Simulation summary

compound, symmetry, functional, remark, result, experiment
FeSn2 (iron distannide), #180, r2SCAN, -, shear modulus μ 44 GPa; elastic modulus 110 GPa, -
Ho2Rh3Sn5, #36, isotropic Eliashberg theory in r2SCAN, -, isotropic Eliashberg Tc 0.1 K, -
CrP2O7, #14, "r2SCAN+U, from the elastic constants", -, polycrystalline longitudinal sound velocity 6.87 km s⁻¹; polycrystalline transverse sound velocity 3.85 km s⁻¹; ΘD (elastic) 539 K, -
Ba3Ga3TaSi2O14 (BTGS), #150, DD-RSH-CAM with spin-orbit coupling, -, calculated bandgap 7.55 eV, -
CaFe2O4-type strontium yttrium oxide, -, HSE06, -, "aa component of the lattice thermal conductivity tensor at 300 K (phonon Boltzmann equation, DFT-HSE06) 2.77 W/m-K; BTE-calculated LTC along the b axis at 300 K using HSE06 6.68 W/m-K; phonon thermal conductivity along c at 300 K from Boltzmann transport calculations with the HSE06 hybrid functional 2.60 W/m-K; κ-weighted median phonon MFP (HSE06, BTE, 300 K) 15.3 nm; direction-averaged LTC in the isotopically pure limit at 300 K (phonon BTE at the HSE06 level) 4.03 W/m-K; four-phonon scattering rate normalized to the total rate for heat-carrying phonons at 300 K (BTE at the HSE06 level) 12.6 %", "thermal conductivity 7.6 W/(m K) (polycrystal, 300 K, 98.8% dense, laser flash)"
Lu2SiI2, #166, r2SCAN+D4, -, bulk modulus B 25 GPa, -
PdSbSe, #198, "r2SCAN, for the best-conducting or the mean polarisation", above a zero of ε1 at 0.31 eV that is too damped to count, lowest plasmon energy for the electric field along the most conductive direction or averaged over directions 6.22 eV, -
Rb2NiF6 (rubidium hexafluoronickelate(IV)), #225, r2SCAN, -, V/N 16.5 Å³ per atom, volume 16.83 Å³/atom (diffraction)
FeZn, #123, PBEsol, -, "average current spin polarisation with electron–phonon scattering alone 66 %; maximum current spin polarization in any direction (electron–phonon scattering only) 84 %; abs(mean current spin polarization), e–ph scattering only 66 %; smallest principal value of the phonon-limited resistivity tensor at 300 K 3.61 μΩ·cm", -
Ba7W4O19, #12, G0W0@r2SCAN, -, onset energy of fast electron-initiated impact ionization (G0W0) 9.68 eV; calculated G₀W₀ QP energy gap taken as input to the ionization rates 4.75 eV; G0W0 onset of fast hole-initiated impact ionisation 9.9 eV; hot-electron lifetime 15 eV above the conduction band edge (G0W0) 1.40 fs, -
Sc5SbTe4, #87, r2SCAN, -, calculated bandgap 0.00 eV, -
Th2N2Te, #139, r2SCAN, -, crystallographic density Dx 9.26 g/cm^3; energy above the convex hull of competing phases -365 meV per atom; cohesion energy 6.81 eV per atom, "density 9.44 g/cm³ (U2N2Sb type, X-ray density, X-ray diffraction)"